DFT results

Formula, Space group, System, expt., Method, Remark, Result
AlN, F-43m, "(110) surface, 13.9 Å film", -, r2SCAN, doubtful: it includes the strain energy of another functional's geometry, surface energy γ 2.53 J/m2
Ga3AlO6, R3, "Si substituting for Al, 1 in 4", -, MACE-MPA-0 (machine-learned potential), -, substitution energy 1.30 eV
MnAsO4, Cmcm, -, -, LDA, -, D(E) averaged from about 0.4 eV below to about 0.4 eV above E_F 0.159 states/eV per atom; highest spin magnetic moment among all atomic sites 3.854 μ_B
monoclinic ScAl4GaN6, Cm, -, -, PBEsol, -, conduction-band effective mass 0.58 m_0
(11-20)-oriented trigonal NiCo2Si6 surface, P-3m1, 7.5 Å slab, -, BLYP, -, work function 4.65 eV
TiZrSnS6, -, sheet, -, r2SCAN, doubtful: it includes the strain energy of another functional's geometry, formation enthalpy -1.21 eV atom⁻¹
(110)-oriented fluorite-type SrCl2 surface, -, 7.3 Å slab, -, PBEsol, -, ionisation energy 5.95 eV
ordered W0.5Mo0.5S2, -, "neutral S-on-Mo antisite in a sheet, 36-atom simulation cell", -, HSE06, -, ionisation energy 5.74 eV
hexagonal RbAu4In6, P-6m2, "neutral Au-on-In antisite (11-fold site), 33-atom host supercell, chemical potentials taken from the elemental phases", -, optB88-vdW, doubtful: it includes the strain energy of another functional's geometry, formation energy E_f 0.14 eV
HfTiC, Cmmm, "(010) surface, 7.6 Å film", -, PBEsol, -, work function 3.49 eV
rhombohedral TaSiC2, R3m, "neutral Ta vacancy, 28-atom simulation cell", -, PBE, -, D(E) averaged from about 0.4 eV below to about 0.4 eV above E_F 0.242 states/eV per atom
M-type YTaO4, -, -, "formation enthalpy -2067 kJ/mol (powder, 298 K, oxide melt solution calorimetry)", MACE-MPA-0+D3(BJ) (machine-learned potential), -, formation enthalpy -3.48 eV atom⁻¹
monoclinic ordered Mg0.2Cd0.8O, Cm, -, -, PBEsol, -, average nearest-neighbor distance around Cd (CN = 4) 2.186 Å
Fe2CoNi, Cmcm, "(001) surface, 6.2 Å film", -, PBEsol, -, theoretical VBM–CBM gap 0.00 eV
monoclinic ordered Sr0.6Ca0.4O, C2/m, "Sc-for-Sr substitution (site 2 of 2), site fraction 1/9", -, LDA, -, substitution energy -0.29 eV
monoclinic Cu3Al2, C2/m, -, -, PBE+D3(BJ), -, D(E) averaged from about 0.2 eV below to about 0.2 eV above E_F 0.223 states/eV per atom